DFT results

| Crystal | Symmetry | Case | Method | Remark | Result | measured |
|---|---|---|---|---|---|---|
| ordered CdTe0.5Se0.5 | P3m1 | - | r2SCAN+rVV10 | - | volume 31.4 Å³/atom | - |
| La3ErO6 | R-3 | - | r²SCAN | - | shear modulus 46 GPa; Young's modulus 124 GPa | - |
| Mg3GaN | Pm-3m | - | r²SCAN | - | volume 15.4 Å³/atom | - |
| Ta4C3 | P6_3/mmc | - | r²SCAN | - | shear modulus 181 GPa; Young's modulus 452 GPa | - |
| Sr2Ca3V3O13 | P1 | - | r2SCAN+rVV10 | - | depth of the self-trapped hole's level 2.41 eV; hole self-trapping energy 1.31 eV | - |
| Ta3V2BeSi3 | P63/mcm | - | r²SCAN | - | bulk modulus 218 GPa | - |
| β′-diarsenic tritelluride | - | - | r2SCAN+D4 | - | formation energy 0.01 eV/atom | As2Te3 (monoclinic, C2/m): formation enthalpy = -37.7 kJ/mol, or -0.0781 eV/atom (298.15 K) |
| Ti2AgC | Cmcm | - | r²SCAN | - | net magnetic moment 0.00 μB/atom | - |
| Na8Al6HSi6O26Br | P1 | - | HSE06 | - | calculated band gap 4.85 eV | - |
| MoSn16Ge15Si31As | P1 | (100) face | r²SCAN | - | surface energy 1.02 J/m2 | - |
| Ca16Si3Sb2Te7 | P1 | - | r²SCAN | - | formation energy -1.31 eV/atom | - |
| ZrTa2B4As2 | Immm | - | r²SCAN | - | calculated band gap 0.00 eV | - |
| YBi3S6 | R-3m | - | r2SCAN+rVV10 | - | bulk modulus 35 GPa | - |
| Pr4Th6H6Se15 | P6_3/m | (10-10) face | r²SCAN | 4f levels left out | semilocal ionisation energy 6.27 eV; semilocal electron affinity 4.97 eV | - |
| cubic scandium sesquioxide | - | - | r2SCAN+rVV10 | - | mean electron effective mass 1.15 m_e | - |
| Ti6SiN4 | Cmcm | (130) face | the study of adsorption in BEEF-vdW (on RPBE's structures) | - | spread of the adsorption energy of H over BEEF-vdW's ensemble 0.09 eV | - |
| CaCu2O3 | Pmmn | - | r2SCAN+U | - | density 4.93 g/cm³; energy above competing phases 30 meV/atom | - |
| Ba3Cu4Si2 | Cmmm | compare: mixture | LDA | - | volume in LDA 23.05 Å³ per atom; formation energy in LDA -0.131 eV per atom | - |
| PbSnO3 (lead metastannate) | Imma | - | HSE06 | - | calculated least direct gap 3.80 eV | PbSnO3 (Fd-3m): band gap = 2.8 eV (powder, UV-vis diffuse reflectance) |
| KTa8BSe4 | I-4 | - | the learned potential PET-MAD, at its own relaxed structure and not DFT's | - | volume in a learned potential, at its own relaxed structure 22.43 Å³ per atom; formation energy in a learned potential, at its own relaxed structures -0.379 eV per atom; energy above rivals in a learned potential, at its own relaxed structures 332 meV per atom | - |
| Ca3SnSe4 | Cmmm | (100) surface | r²SCAN | - | surface energy 0.37 J/m2 | - |
| Ba2(O2)2·H2O | Fmm2 | - | HSE06 | - | calculated band gap 4.29 eV | - |
| Ta6CN2 | P-31m | (2-1-11) face | PBEsol | - | work function 4.63 eV | - |
| Lu2PaNpO8 | I-4m2 | - | HSE06 | - | calculated least direct gap 2.85 eV; density 10.64 g/cm³; energy above competing phases 34 meV/atom | - |